Crystal; Space group; System; Method; Remark; Result; expt.
perovskite SrHfO3 with 2 Nb for Hf and 1 Sr vacancy in 8 formula units; -; lowest arrangement found, stress-free, space group P1, pseudocubic axes a ≤ b ≤ c; r²SCAN+rVV10; not checked against measurements; "lattice parameter along the a axis 4.039 angstrom; b lattice parameter 4.047 angstrom; cell parameter along the c axis 4.058 angstrom; V/f.u. 66.32 Å³; average cation–anion–cation bond angle between linked octahedra 160.9 degrees; maximum deviation of the cell angles from 90° 0.2 degrees"; -
rhodium monotelluride (RhTe); No. 194; -; r2SCAN meta-GGA; -; "unit-cell edge length a 4.0216 angstrom; unit-cell edge length c 5.7077 angstrom"; a = 3.99 Å (NiAs type)
polar orthorhombic HfO2 (space group 29) with a cation-site Ce fraction of 6.25%; -; (111) growth plane, +1% biaxial strain, disorder represented by a single quasi-random Hf30Ce2O64 supercell; DFT-LDA; not checked against measurements; "cell parameter a 5.220 angstrom; unit-cell parameter b 5.030 angstrom; unit-cell edge c 5.046 angstrom"; -
AlN:La (8.33 cat%), layered hexagonal structure with the layers fixed flat; -; epitaxially strained to the (0001) plane of the wurtzite phase at -1% biaxial strain, single Al44La4N48 SQS; DFT (PBEsol); not checked against measurements; "cell parameter a 3.155 angstrom; unit-cell edge c 4.841 angstrom"; -
Mg-substituted wurtzite ZnO (16.7% cation-site substitution); -; (0001) growth plane, +1% biaxial strain, disorder represented by a single quasi-random Zn40Mg8O48 supercell; DFT (PBEsol); not checked against measurements; "cell parameter a 3.269 angstrom; unit-cell edge c 5.143 angstrom"; -
perovskite-structured SrTiO3; -; (111) film clamped to the lattice of LaNiO3, space group C2/m, pseudocubic axes a ≤ b ≤ c; DFT (PBEsol); not checked against measurements; "lattice parameter along the a axis 3.839 angstrom; b lattice parameter 3.855 angstrom; cell parameter along the c axis 3.855 angstrom; V/f.u. 56.99 Å³; average cation–anion–cation bond angle between linked octahedra 169.2 degrees; maximum deviation of the cell angles from 90° 1.8 degrees"; -
Pca21-phase ZrO2 with silicon on 3.12% of its cation sites and charge-uncompensated vacancies on 3.12% of its O sites; -; relaxed lattice parameters and positions (zero stress), one Zr31SiO62 SQS, no configurational averaging; DFT (PBEsol); not checked against measurements; "cell parameter a 5.252 angstrom; unit-cell parameter b 5.035 angstrom; unit-cell edge c 5.031 angstrom"; -
B2LuRh3; No. 191; -; r2SCAN meta-GGA; -; "unit-cell edge length a 5.355 angstrom; unit-cell edge length c 3.1071 angstrom"; -
perovskite BaTiO3; -; (001) film at -1% biaxial strain, space group Cm, pseudocubic axes a ≤ b; DFT (PBEsol); "not checked against measurements; functionals give different space groups"; "lattice parameter along the a axis 3.950 angstrom; b lattice parameter 3.950 angstrom; cell parameter along the c axis 4.051 angstrom; V/f.u. 63.21 Å³; average cation–anion–cation bond angle between linked octahedra 172.9 degrees; maximum deviation of the cell angles from 90° 0.1 degrees"; -
Sr2TiO4 member of the Ruddlesden-Popper homologous series; -; (001) film coherently strained by -0.5% in plane, I4/mmm, undistorted RP cell frame with a ≤ b; DFT (PBEsol); not checked against measurements; "lattice parameter along the a axis 3.853 angstrom; b lattice parameter 3.853 angstrom; cell parameter along the c axis 12.540 angstrom; V/f.u. 93.07 Å³; average cation–anion–cation bond angle between linked octahedra 180.0 degrees"; -
wurtzite AlN with Zn on 16.7% of the cation sites and Ti on 16.7% of the cation sites; -; (0001) film at -1% biaxial strain, one quasi-random Al32Zn8Ti8N48 cell; r²SCAN+rVV10; not checked against measurements; "cell parameter a 3.132 angstrom; unit-cell edge c 5.069 angstrom"; -
polar orthorhombic ZrO2 (space group 29) with a cation-site Ce fraction of 6.25%; -; relaxed lattice parameters and positions (zero stress), one Zr30Ce2O64 SQS, no configurational averaging; DFT (PBEsol); -; "cell parameter a 5.274 angstrom; unit-cell parameter b 5.077 angstrom; unit-cell edge c 5.098 angstrom"; -
wurtzite GaN with B on 25% of the cation sites; -; stress-free, one quasi-random Ga36B12N48 cell; HSE06 hybrid DFT; not checked against measurements; "cell parameter a 3.022 angstrom; unit-cell edge c 4.963 angstrom"; -
h-BN-like bulk GaN (layers kept flat) with 2.08% cation-site Be and 2.08% anion-site O substitution; -; relaxed lattice parameters and positions (zero stress), one Ga47BeN47O SQS, no configurational averaging; r2SCAN meta-GGA; not checked against measurements; "cell parameter a 3.289 angstrom; unit-cell edge c 4.774 angstrom"; -
zinc blende AlN with Sr on 16.7% of the cation sites and Zr on 16.7% of the cation sites; -; stress-free, one quasi-random Al32Sr8Zr8N48 cell; r2SCAN meta-GGA; not checked against measurements; cell parameter a 4.657 angstrom; -
NaCl-type Ga0.75Sc0.25N with Y substituting 16.7% of the cations; -; relaxed lattice parameters and positions (zero stress), one Ga28Sc12Y8N48 SQS, no configurational averaging; DFT-LDA; not checked against measurements; cell parameter a 4.394 angstrom; -
AlN in the NaCl (B1) structure containing 4.17% magnesium and 4.17% zirconium on the metal sites; -; relaxed lattice parameters and positions (zero stress), one Al44Mg2Zr2N48 SQS, no configurational averaging; r²SCAN+rVV10; not checked against measurements; cell parameter a 4.081 angstrom; -
211 MAX phase AlCTi2; -; -; r2SCAN meta-GGA; -; "unit-cell edge length a 3.0549 angstrom; unit-cell edge length c 13.7153 angstrom"; a = 3.062, c = 13.668 Å (X-ray diffraction refinement)
Ti-doped zinc-blende Al0.67Sc0.33N (12.5% of cation sites) with 4.17% compensating cation vacancies; -; relaxed lattice parameters and positions (zero stress), one Al24Sc16Ti6N48 SQS, no configurational averaging; DFT (PBEsol); not checked against measurements; cell parameter a 4.572 angstrom; -
planar-constrained hexagonal h-AlN with 8.33% of the cations replaced by Ca and 8.33% by Si; -; epitaxially strained to the (0001) plane of the wurtzite phase at +1% biaxial strain, single Al40Ca4Si4N48 SQS; DFT (PBEsol); not checked against measurements; "cell parameter a 3.180 angstrom; unit-cell edge c 4.405 angstrom"; -
polar orthorhombic (Pca21) ZrO2 with uncompensated vacancies on 1.56% of the O sites; -; (001) film at +2% biaxial strain, Zr32O63 cell; r2SCAN meta-GGA; not checked against measurements; "cell parameter a 5.390 angstrom; unit-cell parameter b 5.174 angstrom; unit-cell edge c 5.033 angstrom"; -
rutile-type TiO2 with 4 substitutional F on the O sublattice and 1 vacancy on the Ti sublattice per 8-formula-unit cell; -; minimum-energy configuration among those sampled, fully optimized, C2/m symmetry, axes as in undistorted rutile, ordered a ≤ b; DFT-LDA; not checked against measurements; "lattice parameter along the a axis 4.570 angstrom; b lattice parameter 4.570 angstrom; cell parameter along the c axis 2.928 angstrom; V/f.u. 30.58 Å³; maximum deviation of the cell angles from 90° 0.4 degrees"; -
wurtzite AlN with In on 4.17% of the cation sites; -; stress-free, one quasi-random Al46In2N48 cell; HSE06 hybrid DFT; not checked against measurements; "cell parameter a 3.121 angstrom; unit-cell edge c 5.001 angstrom"; -
Pca21-phase HfO2 with silicon on 6.25% of its cation sites and charge-uncompensated vacancies on 1.56% of its O sites; -; relaxed lattice parameters and positions (zero stress), one Hf30Si2O63 SQS, no configurational averaging; r²SCAN+rVV10; not checked against measurements; "cell parameter a 5.250 angstrom; unit-cell parameter b 4.984 angstrom; unit-cell edge c 5.000 angstrom"; -